Computed values

Task: estimate the DFT (PBE) result for LiFeAs (P4/nmm) (remark: doubtful).
Answer: electron spin polarization in an energy window around E_F -30.32 %

Task: estimate the DFT (PBE) result for the (001) facet of Fe2Co3 (I4/mmm) (7.1 Å slab).
Answer: electron spin polarization in an energy window around E_F -58.01 % and maximum atom-resolved spin moment 2.636 μ_B

Q: What does DFT (r2SCAN) give for a F-on-O substitution (next to 2 Ru) in Ba2HfRuO6 (P4/mmm) (with 8.33% fluorine) (remark: not the ground state; doubtful)?
A: The electron spin polarization in an energy window around E_F is -50.50 %, the total spin moment per cell is 3.775 μ_B and the maximum atom-resolved spin moment is 1.403 μ_B.

Task: estimate the DFT (PBE) result for TaMoCo6 (Amm2).
Answer: electron spin polarization in an energy window around E_F -8.07 % and maximum atom-resolved spin moment 0.393 μ_B

Task: estimate the DFT (PBE) result for Sb substituting for Ir in Ba2CaIrO6 (Fm-3m) (1 in 4) (remark: not the ground state).
Answer: electron spin polarization in an energy window around E_F 30.10 %

Task: estimate the DFT (PBEsol) result for a neutral Co vacancy in SrCo2P2 (I4/mmm) (calculated in a cell of 25 atoms).
Answer: electron spin polarization in an energy window around E_F 6.61 %, total spin moment per cell 1.598 μ_B and maximum atom-resolved spin moment 0.279 μ_B

Q: What does DFT (PBEsol) give for an Al-on-Ni substitution (next to 3 Co, 8 Fe and 1 Ni) in Fe2CoNi (Pmm2) (1 out of 6) (remark: doubtful)?
A: The electron spin polarization in an energy window around E_F is -20.82 %.

Q: What does DFT (PBE) give for the (110) facet of fct CoPt (5.6 Å slab) (remark: doubtful)?
A: The electron spin polarization in an energy window around E_F is -69.62 %.

Task: estimate the DFT (r2SCAN) result for a (110) surface slab of Cu (ca. 9 Å thick, outermost copper exchanged for nickel).
Answer: electron spin polarization in an energy window around E_F -62.62 % and maximum atom-resolved spin moment 0.601 μ_B

Task: estimate the DFT-LDA result for CrFeS2 (P-3m1) (remark: doubtful: the average over energy may be far from the value at the Fermi level itself, and can even change the other way).
Answer: electron spin polarization in an energy window around E_F -38.90 %

Task: estimate the revPBE result for a (0001) surface slab of Al (ca. 12 Å thick, outermost aluminum exchanged for cobalt).
Answer: electron spin polarization in an energy window around E_F -39.34 % and maximum atom-resolved spin moment 1.311 μ_B

Q: What does optB88-vdW give for the (110) surface of TiCo (Pm-3m) (12.5 Å film)?
A: The electron spin polarization in an energy window around E_F is 18.78 % and the maximum atom-resolved spin moment is 0.640 μ_B.

Task: estimate the PBE+D3(BJ) result for an ultrathin sheet of AlVSe4 (P2/m) (2-layer slab).
Answer: electron spin polarization in an energy window around E_F 36.94 % and maximum atom-resolved spin moment 0.225 μ_B

Task: estimate the DFT (r2SCAN) result for a (001) film of In (about 7 Å thick, with Fe for the outermost In).
Answer: electron spin polarization in an energy window around E_F -30.13 % and maximum atom-resolved spin moment 2.987 μ_B

Q: What does r2SCAN+rVV10 give for L10 NiPt (P4/mmm)?
A: The electron spin polarization in an energy window around E_F is -58.89 % and the maximum atom-resolved spin moment is 0.963 μ_B.
In experiments on Ni0.5Pt0.5 (alloy, Fm-3m), the ordered moment is 0.28 μB (for Ni, magnetic diffuse neutron scattering).

Q: What does DFT (PBE) give for the (110) facet of tetrataenite (NiFe) (5.2 Å slab) (remark: doubtful)?
A: The electron spin polarization in an energy window around E_F is -64.06 %.